Simulation summary

CaZn5 (P6/mmm) by GGA-PBE -> DOS within ~0.2 eV of EF 0.358 states/eV per atom
RuNiSi4 (R-3m, rhombohedral), at 2.5 GPa by rev-vdW-DF2 -> DOS within ~0.2 eV of EF 0.340 states/eV per atom
HfVP2 (Imm2, orthorhombic) by rVV10 -> DOS within ~0.2 eV of EF 0.747 states/eV per atom, Fermi velocity averaged over the Fermi surface 2.052 10⁵ m/s, DOS spin polarization near EF -24.95 %, largest single-site spin moment (m_max) 0.403 μ_B
LaBiTi2O6 (P4/mmm, tetragonal), at 4 GPa by LAK -> DOS within ~0.2 eV of EF 0.636 states/eV per atom
MoReS2Te2, free-standing 2D crystal by GGA-PBE -> DOS within ~0.2 eV of EF 0.481 states/eV per atom
Na2Ti2Sb2O (I4/mmm) by DFT-LDA -> DOS within ~0.2 eV of EF 0.578 states/eV per atom, largest single-site spin moment (m_max) 0.000 μ_B
ZrTaGe2 (Pmm2, orthorhombic), at 2.5 GPa by GGA-PBE -> DOS within ~0.2 eV of EF 0.469 states/eV per atom
C15 HfZn2 (Fd-3m), +1.5% shear strain between [001] and [110] by GGA-PBEsol -> DOS within ~0.2 eV of EF 1.123 states/eV per atom, strain energy 0.701 meV atom⁻¹, shearing stress 0.984 GPa
RuCuAl (Imma, orthorhombic), on the lattice of CoCuAl by GGA-PBEsol -> DOS within ~0.2 eV of EF 0.552 states/eV per atom
Zr3NbN4 (Cmmm, orthorhombic), +1.12% shear strain between [001] and [010] by GGA-PBE -> DOS within ~0.2 eV of EF 0.377 states/eV per atom
CaHgCl3 (R3c, rhombohedral) by r²SCAN -> DOS within ~0.2 eV of EF 0.611 states/eV per atom
HfNbCrN3 (P3m1, trigonal), +2% uniaxial strain along [0001] by GGA-PBE -> DOS within ~0.2 eV of EF 0.331 states/eV per atom, DOS spin polarization near EF -5.98 %, largest single-site spin moment (m_max) 2.363 μ_B
NdMn2Si2 (I4/mmm, tetragonal), -1% uniaxial strain along [001] by r²SCAN -> DOS within ~0.2 eV of EF 0.629 states/eV per atom, DOS spin polarization near EF -31.80 %, largest single-site spin moment (m_max) 2.669 μ_B [experiment: unstrained NdMn2Si2 (I4/mmm): ordered moment = 2.83 μB (for Nd, 1.6 K, neutron diffraction)]
MnWSi2 (Amm2, orthorhombic) by GGA-PBE -> DOS within ~0.2 eV of EF 0.655 states/eV per atom, Fermi velocity averaged over the Fermi surface 2.587 10⁵ m/s
ZnLiAl (P4mm, tetragonal) by GGA-PBE -> DOS within ~0.2 eV of EF 0.366 states/eV per atom, Fermi velocity averaged over the Fermi surface 9.033 10⁵ m/s
AlVSe2Te2, free-standing 2D crystal by GGA-PBEsol -> DOS within ~0.2 eV of EF 0.447 states/eV per atom, DOS spin polarization near EF 39.18 %, largest single-site spin moment (m_max) 0.711 μ_B